Calculated properties

| formula | space group | case | theory | remark | result | experiment |
|---|---|---|---|---|---|---|
| GaAlNa$_2$S$_4$ | I-42m | - | r2SCAN meta-GGA | - | density ρ 2.805 g/cm³; average distance from each atom to its closest neighbor 2.469 Å; lattice constant a 7.264 Å; c lattice constant 6.079 Å; mean distance between the sulfur site and the 2 closest atoms 2.286 Å | - |
| Hg$_3$MgSe$_3$Te | Pmm2 | - | DFT (PBEsol) | - | incompressibility 47 GPa | - |
| ordered HgAs$_{0.25}$P$_{1.75}$ | P1 | - | r2SCAN meta-GGA | - | formation energy 0.0 eV atom⁻¹ | - |
| SnPd$_4$ | Cmmm | - | TM | - | formation energy -0.3 eV atom⁻¹ | - |
| Al$_3$GaAsP$_2$Sb | Amm2 | - | GFN1-xTB (tight binding) | - | polycrystalline longitudinal elastic wave velocity v$_l$ 5.330 km/s; transverse acoustic velocity v$_T$ in polycrystalline form 2.734 km/s; θ$_D$ from elastic constants 322.2 K | - |
| Ag$_2$MgSiSe$_4$ | I-42m | - | HSE06 hybrid DFT | - | cell volume per atom 23 Å3/atom | - |
| vacancy-ordered double perovskite rubidium hexachlorotitanate | Fm-3m | - | PET-OMat-S (machine-learned potential) | - | cell volume per atom 30 Å3/atom | volume 27.13 Å³/atom (diffraction) |
| TiCuAl2 | P4/mmm | on the lattice of ScCuAl2 | HSE06 hybrid DFT | without LO-TO splitting | highest-frequency Γ mode without LO–TO splitting 308 cm^-1 | - |
| Ga$_2$Ge$_2$O$_7$ | C2/m | - | EV93 | - | calculated direct gap E$_g$,dir 3.176 eV | - |
| ordered GeS$_{0.8}$Te$_{0.2}$ | I-4m2 | - | HSE06 hybrid DFT | doubtful: it relaxed to a cell whose proportions differ from the given one's by over 8% | calculated band gap 0.0 eV | - |
| PtNiCo$_2$Ca$_4$N$_4$ | Fmmm | - | MACE-MPA-0 (machine-learned potential) | - | formation energy -0.7 eV atom⁻¹ | - |
| ZnAsSe2S | P-1 | - | MACE-MPA-0+D3(BJ) (machine-learned potential) | - | incompressibility 37 GPa | - |
| Ta2WTi | F-43m | - | r2SCAN meta-GGA | - | cell volume per atom 17 Å3/atom | - |
| MgZr3N | Pm-3m | on the lattice of MgTi3N | r2SCAN meta-GGA | - | average distance from each atom to its closest neighbor 2.262 Å; mean distance between the zirconium site and the 2 closest atoms 2.089 Å | - |
| alpha-cristobalite GeO2 | P41212 | - | PET-OMAD-S (machine-learned potential) | - | elastic modulus C$_{44}$ 43.69 GPa; maximum zone-centre vibrational frequency of the computational cell 903.0 cm^-1; Voigt-Reuss-Hill Poisson ratio ν$_{VRH}$ 0.072; polycrystalline longitudinal elastic wave velocity v$_l$ 3.573 km/s; transverse acoustic velocity v$_T$ in polycrystalline form 2.426 km/s; θ$_D$ from elastic constants 320.6 K | GeO2 (amorphous): Poisson's ratio 0.209 (298 K), Debye temperature 307 K (from elastic constants, sound velocities); GeO2 (rutile, P42/mnm): longitudinal speed of sound 8.56 km/s (293 K, Hill average of single-crystal elastic constants, ultrasonic pulse), transverse speed of sound 4.9 km/s (298 K) |
| Al$_5$Cu$_4$Rh | P4/mmm | - | vdW-DF3-opt2 | - | DOS within ~0.2 eV of E$_F$ 0.294 states/eV per atom | - |